DFT results

* hcp Cd in P63/mmc: PBE+D3 atomic volume 21.2 A^3/atom [experiment: volume = 21.59 Å³/atom (diffraction)]
* C14 Laves phase NbFe2 in P63/mmc: LDA unit cell dimension a 4.667 angstrom, c-axis length 7.636 angstrom [experiment: a = 4.834, c = 7.88 Å (hexagonal)]
* GdVO4 in I41/amd: vdW-DF3-opt2 B0 129 GPa [experiment: bulk modulus = 114.6 GPa (powder, ultrasonic measurements)]
* half-Heusler GdPdBi: r²SCANh isotropic shear modulus 42.6 GPa, tensile modulus (isotropic) 110 GPa, effective isotropic Poisson ratio 0.288, single-crystal elastic constant C11 142 GPa, single-crystal elastic constant C12 58.6 GPa, single-crystal elastic constant C13 58.6 GPa [experiment: Young's modulus = 102 GPa (half-Heusler, polycrystal, PEM)]
* Pd3P2S8 in P-3m1, using the r2SCAN-rVV10 relaxed structure: HISS calculated band gap 3.13 eV [experiment: band gap = 2.12 eV]
* Zr3Al in Pm-3m: r²SCAN+D3 total magnetic moment per atom 0.00 μB per atom
* Ba2YbTaO6 in Fm-3m: r²SCAN0 E_f -3.53 eV per atom
* rhombohedral Bi2Se3 in R-3m: PET-OMat (a learned potential that was trained on PBE), at its own relaxed structure and not DFT's atomic volume 31.9 A^3/atom [experiment: volume = 28.38 Å³/atom (diffraction)]
* rock-salt RbF: B3LYP B0 26 GPa [experiment: bulk modulus = 28.02 GPa (rock salt, single crystal, 300 K, adiabatic, ultrasonic pulse)]
* B2 CoAl in Pm-3m: BEEF-vdW μ_spin(Co) 0.00 μ_B
* ThOS in P4/nmm: PBE0 unit cell dimension a 3.958 angstrom, c-axis length 6.753 angstrom [experiment: a = 3.963, c = 6.746 Å (PbFCl type)]
* cubic Ag2MoO4: RPBE (remark: the highest polar mode's) zone-center transverse-optic mode frequency ωTO 738 1/cm